First-principles data

1. RbI3 [I4/mmm]: DFT-PBE (remark: doubtful: it relaxed to a cell whose proportions differ from the given one's by over 8%) formation energy -0.80 eV/atom [experiment: RbI3 (Pnma): formation enthalpy = -346.4 kJ/mol (298.15 K, National Bureau of Standards evaluation of solid-state cell and decomposition-pressure data)]
2. Mg4SSe3 [P3m1, No. 156]: MS2 (remark: doubtful: it includes the strain energy of another functional's geometry) formation energy -1.42 eV/atom
3. PbGeSTe [R3m, No. 160]: DFT-PBEsol formation energy -0.29 eV/atom
4. Sr2ZrNbO6 [P4/mmm]: DFT-r2SCAN formation energy -3.35 eV/atom
5. HfTaNbC3 [P-3m1, No. 164], P-3m1 ordering, 0% unlike pairs: PW91 (remark: doubtful: it includes the strain energy of another functional's geometry) formation energy -0.82 eV/atom
6. TaNbN2 [Cm, No. 8]: DFT-r2SCAN (remark: doubtful) formation energy -1.33 eV/atom
7. Sn2Ge3Si3 [P3m1]: DFT (LDA) formation energy 0.11 eV/atom
8. NbSi5C3Ge3 [P3m1, No. 156]: DFT-PBEsol (remark: doubtful: it includes the strain energy of another functional's geometry) formation energy 0.14 eV/atom
9. TiWCN [R3m, No. 160]: DFT-PBEsol formation energy -0.79 eV/atom
10. TlNaCl2 [P4/mmm, No. 123]: DFT-PBEsol formation energy -1.32 eV/atom
11. BaPbSn2O6 [P4/nbm, No. 125]: DFT-PBE formation energy -1.77 eV/atom
12. TiNbC2 [R-3m, No. 166]: DFT-PBE formation energy -0.79 eV/atom
13. InAl6P5As2 [Imm2]: optB88-vdW (remark: doubtful: it includes the strain energy of another functional's geometry) formation energy -0.62 eV/atom
14. Hf2Si3C5 [P3m1]: DFT-PBEsol formation energy -0.11 eV/atom
15. layered perovskite Sr2Nb2O7 [Cmc21, No. 36]: DFT-PBEsol formation energy -3.06 eV/atom
16. TaHf2NbSi4 [Pmmm]: DFT-PBEsol formation energy -0.43 eV/atom